First-principles data

With PBE, we obtain for tetragonal PbTiO3 (space group P4mm) a volume of 14.0 Å³/atom. As measured, PbTiO3 (P4mm) has a volume of 12.67 Å³/atom (158 K, diffraction).
Calculations on In2SbF (space group P-6m2) (at 2 GPa) with rev-vdW-DF2 yield a volume of 23.2 Å³/atom.
Calculations on β-Si₃N₄ (initialized in the P63/m phase) with PBE yield a volume of 10.6 Å³/atom. Experiment gives it a volume of 10.39 Å³/atom (150 K, diffraction).
Calculations on cubic double perovskite MoNiSr₂O₆ with PET-OMat-S (machine-learned potential) yield a volume of 12.6 Å³/atom. In the lab, MoNiSr2O6 (I4/m) shows a volume of 12.16 Å³/atom (diffraction).
With LAK, we obtain for Pt₂NCl (space group #115) a volume of 16.5 Å³/atom.
Calculations on Li2ThN2 (space group P-3) (at 3 GPa) with MACE-MPA-0 (machine-learned potential) yield a volume of 12.7 Å³/atom. Measurements on Li2ThN2 (P-3) at ambient pressure find a volume of 13.11 Å³/atom (diffraction).
Calculations on BaSrTiNbO6 (space group F-43m) with PBEsol yield a volume of 12.7 Å³/atom.
Calculations on SnPbSbCl (space group #38) with PBEsol yield a volume of 29.2 Å³/atom.
With PBEsol+D3, we obtain for hieratite (K₂SiF₆) a volume of 13.8 Å³/atom. When it is measured, the volume is 14.47 Å³/atom (diffraction).
Calculations on delafossite AlCuO₂ (space group #166) with PBE yield a volume of 10.3 Å³/atom. In the lab, AlCuO2 (R-3m) shows a volume of 10.04 Å³/atom (diffraction).
Calculations on GeSi₂C₂Sn (space group #156) (biaxial ε_∥ = +0.75%, (0001) plane) with PET-OMat-S (machine-learned potential) yield a volume of 16.0 Å³/atom.
Calculations on TaNO (space group #12) with PET-OMAD-S+D3(BJ) (machine-learned potential) yield a volume of 13.2 Å³/atom. Measurements on it find a volume of 13.51 Å³/atom (diffraction).
With PBE+D3(BJ), we obtain for NbBiAs₂Cl₂ (space group #187) a volume of 21.6 Å³/atom.
Calculations on the Pd-Hg-Pb compound PdHgPb₄ (space group #97) (-1% [001] uniaxial strain) with optB88-vdW yield a volume of 27.1 Å³/atom.
Calculations on Cs₃RbBrICl₂ (space group #123) with PET-OMat-S (machine-learned potential) yield a volume of 49.1 Å³/atom.
Calculations on B32 InLi with PBEsol yield a volume of 19.3 Å³/atom. Measurements on it find a volume of 19.53 Å³/atom (diffraction).
Calculations on ordered TiSi₀.₅Ge₁.₅ (space group #21) (biaxial ε_∥ = +2%, (001) plane) with PBEsol yield a volume of 15.6 Å³/atom.
Calculations on In₂GaAlSb₄ (indium gallium aluminum antimonide) (space group #115) with r2SCAN yield a volume of 32.1 Å³/atom.
Calculations on zinc-blende AlN (biaxial ε_∥ = -1.6%, (110) plane) with PBE yield a volume of 10.4 Å³/atom. Experimentally, unstrained AlN (P63mc) has a volume of 10.43 Å³/atom (diffraction).
Calculations on Ba2YTaO6 (space group Fm-3m) with PET-MAD-S 1.6 (machine-learned potential) yield a volume of 15.1 Å³/atom.
Calculations on fluorite CdF2 (space group Fm-3m) (+1.6% biaxial strain in the (111) plane) with LDA yield a volume of 12.5 Å³/atom. Experiment gives unstrained CdF2 (Fm-3m) a volume of 13.03 Å³/atom (diffraction).
Calculations on ThPt₂Ge₂ (thorium platinum germanide) (space group #129) (biaxial ε_∥ = +1%, (001) plane) with r²SCAN+D3(BJ) yield a volume of 18.9 Å³/atom.
With PET-OMat-S (machine-learned potential), we obtain for ZrGeSiO₆ (space group #3) (under 5 GPa pressure) a volume of 17.6 Å³/atom.
Calculations on CoNi3Si8 (space group R-3m) with GFN1-xTB (tight binding) yield a volume of 14.5 Å³/atom.